Calculated properties

triclinic H1 In1 S1 (P$\bar{1}$, triclinic), point defect Sb$_{\mathrm{S}}$, 1/8 substitution
functional: DD-PBE0
computed largest gap near E$_F$: 1.196 eV
computed gap between the highest occupied and lowest unoccupied levels: 0.787 eV
net magnetic moment of the simulation cell (spin only): 1 μB
maximum spin magnetic moment on a single atom: 0.255 μB

MgCd2Zn3O6 (Pm), Hg substituting for Cd (site 1 of 2), 1 in 4
functional: HISS
computed largest gap near E$_F$: 2.290 eV
computed gap between the highest occupied and lowest unoccupied levels: 2.290 eV

monoclinic B2 Ca1 S4 (Cc, monoclinic), neutral point defect v$_{\mathrm{B}}$ (3-fold site), cell size N$_{atoms}$ = 42
functional: DSH
remark: doubtful
computed largest gap near E$_F$: 2.067 eV

orthorhombic perovskite lanthanum gallium oxide
functional: mBEEF
computed largest gap near E$_F$: 4.273 eV
computed gap between the highest occupied and lowest unoccupied levels: 4.273 eV
experimental value: band gap 4.4 eV (orthorhombic perovskite)

rhombohedral F6 Re1 Zn1 (R$\bar{3}$, rhombohedral), point defect Al$_{\mathrm{Zn}}$, 1/4 substitution
functional: HSE06 hybrid DFT
computed largest gap near E$_F$: 2.746 eV
computed gap between the highest occupied and lowest unoccupied levels: 0.016 eV
net magnetic moment of the simulation cell (spin only): 11 μB
maximum spin magnetic moment on a single atom: 1.825 μB

BaGeAs2O8 (C2/m), neutral As vacancy, 36-atom cell
functional: r2SCAN+rVV10
computed largest gap near E$_F$: 1.625 eV
computed gap between the highest occupied and lowest unoccupied levels: 1.625 eV

trigonal Cd5 S7 Se1 Zn3 (P3m1, trigonal), neutral point defect v$_{\mathrm{Cd}}$ (site 3 of 5), cell size N$_{atoms}$ = 48
functional: HSE06 hybrid DFT
computed largest gap near E$_F$: 1.539 eV
computed gap between the highest occupied and lowest unoccupied levels: 0.000 eV

orthorhombic Ag1 C1 N1 O1 (Cmcm, orthorhombic), point defect Cr$_{\mathrm{Ag}}$, dopant: Cr, 25%
functional: DD-r2SCANH
remark: doubtful: the moment doesn't fit the electron count, so bands are partly filled on this k-mesh
computed largest gap near E$_F$: 1.817 eV
computed gap between the highest occupied and lowest unoccupied levels: 0.000 eV
net magnetic moment of the simulation cell (spin only): 3.833 μB
maximum spin magnetic moment on a single atom: 3.380 μB
experimental value: undoped Ag1 C1 N1 O1 (Cmcm): optical gap 4.0 eV (optical)

α-Zn$_3$BPO$_7$, point defect Cd$_{\mathrm{Zn}}$ (site 1 of 3), 1/12 substitution
functional: DD-RSH-CAM
computed largest gap near E$_F$: 7.426 eV
computed gap between the highest occupied and lowest unoccupied levels: 7.426 eV

gallium(III) antimonide-I, point defect Be$_{\mathrm{Ga}}$, 1/16 substitution
functional: DFT (PBEsol)
computed largest gap near E$_F$: 0.248 eV
computed gap between the highest occupied and lowest unoccupied levels: 0.000 eV
experimental value: undoped GaSb (zincblende, F-43m): band gap 0.81 eV (4 K)

Mg3Cd2Zn2O7 (Cm), Ni substituting for Zn (site 1 of 2), 1 in 6
functional: HSE06 hybrid DFT
remark: doubtful
computed largest gap near E$_F$: 1.841 eV

cubic monocalcium silicate perovskite (Pm$\bar{3}$m, cubic)
functional: HSE06 hybrid DFT
computed largest gap near E$_F$: 5.816 eV
computed gap between the highest occupied and lowest unoccupied levels: 5.816 eV